Simulation summary

Formula  Symmetry  System  Theory  Average volume per atom [Å³/atom]  experimental value
Cs6OCl4  R-3c  -  DFT-PBE  41  volume 38.18 Å³/atom (diffraction)
hexagonal cesium magnesium chloride  #194  under uniaxial strain of +0.75% in the [0001] direction  r2SCAN+rVV10  27  -
Cd₂MgO₆Zn₃  #156  (0001)-plane biaxial strain: +1%  MACE-MPA-0 (machine-learned potential)  14  -
zinc-blende GeSi  -  (001)-plane biaxial strain: -1.6%  GFN1-xTB (tight binding)  23  -